First-principles data

Formula & Space group & lab value & Functional & Volume per atom [A^3/atom] \\
\hline
Al(OH)3 & Cm & Al(OH)3 (P21/c): volume 7.39 Å³/atom (diffraction) & r2SCAN+rVV10 & 7.1 \\